With WC, we obtain for SrPbSSe [R3m] an average electron effective mass of 0.22 m_0.

With HSE06 hybrid DFT, we obtain for Pb3Sn2SeTe4 [I4mm] an average electron effective mass of 0.31 m_0.

Calculations on LaHI$_2$ [R3m] with TASK yield a calculated min. direct gap of 4.258 eV.

With rVV10, we obtain for GeSe [P3m1] (lattice fixed to that of GeS) (remark: without LO-TO splitting) an ω$_{max}$(Γ) of 247 cm^-1. As measured, unstrained GeSe (gamma, hexagonal layered, P63mc) has a highest zone-centre phonon of 269 cm⁻¹ (Raman spectroscopy).

Calculations on In5Ge [P2/m] with r2SCAN meta-GGA yield a density of electronic states g(E) within roughly 0.4 eV on either side of the Fermi level of 0.433 states/eV per atom.

Calculations on LiAlSiO$_4$ [I$\bar{4}$] with PET-MAD-S 1.6 (machine-learned potential) yield a bulk modulus B of 65 GPa.

With DFT (PBEsol), we obtain for YPb2 [P21/m] a volume of 27.5 Å3/atom. Experiment gives YPb2 (Cmcm) a volume of 27.77 Å³/atom (diffraction).

With HSE06 hybrid DFT, we obtain for Li4CuNCl2 [Immm] an ω$_{max}$(Γ) of the simulation cell of 788.2 cm^-1.

With PBEsol+U, we obtain for MnSe [Cmc2$_1$] a volume of 25.7 Å3/atom. When MnSe (P63mc) is measured, the volume is 24.70 Å³/atom (diffraction).

With MACE-MPA-0 (machine-learned potential), we obtain for Y$_3$LuO$_8$ [Cm] a G$_{VRH}$ of 55.53 GPa, an E$_{Hill}$ of 148.9 GPa, an ω$_{max}$(Γ) of the simulation cell of 889.3 cm^-1, an E$_{mix}$ (ref. YO$_2$ and LuO$_2$, both C2/m) of 4.763 meV/atom, a ν (Hill average) of 0.341 and a longitudinal wave velocity of the polycrystalline aggregate of 6.160 km/s.

With vdW-DF2, we obtain for Y$_6$WO$_{12}$ [R$\bar{3}$] a volume of 14.4 Å3/atom. In the lab, Y6WO12 (R-3) shows a volume of 13.48 Å³/atom (diffraction).

With HISS, we obtain for RhTeS$_2$ [C2/m] a volume of 20.7 Å3/atom.

Calculations on Zr$_2$Ag$_3$ [P4/nmm] (under biaxial strain of -1% in the (100) plane) with r2SCAN meta-GGA yield a density of electronic states g(E) within roughly 0.2 eV on either side of the Fermi level of 0.588 states/eV per atom, an energy difference ΔE with respect to the unstrained lattice of 0.961 meV/atom and a mean in-plane normal stress in the tension-positive convention of -0.769 GPa.

Calculations on ordered Ge$_{1.5}$Sn$_{1.5}$C [Pmm2] with DFT (PBEsol) (remark: without LO-TO splitting) yield an ω$_{max}$(Γ) of 695 cm^-1.

With DFT (PBEsol), we obtain for Rb$_5$H$_4$Cl [Immm] (remark: doubtful) a hole effective mass m$_h$* harmonically averaged over directions of 1.470 m_0.

With PBEsol+DMFT, we obtain for TiTaSi [P4/nmm] a long-time d-shell moment in the paramagnet (maximum over sites) of 0.102 μB, a largest instantaneous d-shell magnetic moment of 1.630 μB and a quasiparticle mass enhancement factor m*/m$_b$ of 1.118.

Calculations on Cu$_5$SbTe$_2$ [I4/mmm] with r2SCAN+rVV10 yield a bulk modulus B of 46 GPa.

Calculations on BaAg$_2$SiS$_4$ [I222] with HSE06 hybrid DFT yield a calculated band-gap energy of 1.96 eV. Experimentally, BaAg2SiS4 (I-42m) has a band gap of 2.32 eV (powder, diffuse reflectance).

Calculations on Y$_5$LuN$_6$ [C2/m] with HSE06 hybrid DFT yield a calculated min. direct gap of 1.579 eV.

Calculations on SrInBi [P3m1] with WC (remark: doubtful: the gap is so narrow that the bands may be inverted) yield an average electron effective mass of 0.32 m_0.

With GFN1-xTB (tight binding), we obtain for ordered Ge$_{0.1}$Si$_{0.9}$ [I$\bar{4}$] (remark: without LO-TO splitting) an ω$_{max}$(Γ) of 441 cm^-1.

Calculations on Hf2NbAlC4 [Pmmm] with DFT (PBEsol) (remark: without LO-TO splitting) yield an ω$_{max}$(Γ) of 715 cm^-1.

With DFT (PBEsol), we obtain for Na$_3$Sr$_3$AsSb$_2$ [P$\bar{6}$2m] (lattice fixed to that of Na$_3$Ba$_3$AsSb$_2$) a minimum optical phonon frequency ω$_{min}$ at the Γ point (imaginary modes negative) of 65.41 cm^-1.

With HSE06 hybrid DFT, we obtain for PbGe$_7$ [R3] a density of electronic states g(E) within roughly 0.2 eV on either side of the Fermi level of 0.191 states/eV per atom.

Calculations on CdInAsS [R3m] with HSE06 hybrid DFT yield an E$_{form}$ of -0.54 eV/atom.

With HSE06 hybrid DFT, we obtain for Cs$_3$RbAs$_4$H$_4$ [P1] (at a pressure of 1 GPa) a unit-cell parameter a of 6.555 Å, a b lattice parameter of 7.419 Å, a c of 7.429 Å, a volumetric mass density of 4.040 g/cm³, an average distance from each atom to its closest neighbor of 2.040 Å and a shortest center-to-vertex distance in the Cs coordination polyhedron of 3.034 Å.

Calculations on Ca$_2$Al$_2$Se$_5$ [P$\bar{3}$m1] (under biaxial strain of +0.5% in the (0001) plane) with HISS yield a calculated band-gap energy of 2.13 eV.

Calculations on ZrWS2Te2 [P3m1] with rVV10 yield a bulk modulus B of 39 GPa.

Calculations on β-FeB [Pnma] with r2SCAN+rVV10 yield a magnetic moment per atom of 1.01 Bohr magnetons per atom. In experiments on it, the saturation moment per atom is 0.549 μB (powder, magnetometry).

With DFT (PBEsol), we obtain for RbNa$_2$AgO$_2$ [Pnnm] (lattice fixed to that of RbNa$_2$AuO$_2$) a minimum optical phonon frequency ω$_{min}$ at the Γ point (imaginary modes negative) of 42.25 cm^-1.

With r2SCAN meta-GGA, we obtain for TiGa$_2$Al [I$\bar{4}$m2] an E$_{form}$ of -0.44 eV/atom.

Calculations on Zr$_3$PbO$_8$ [I$\bar{4}$2m] with AK13 (remark: doubtful) yield a hole effective mass m$_h$* harmonically averaged over directions of 3.966 m_0.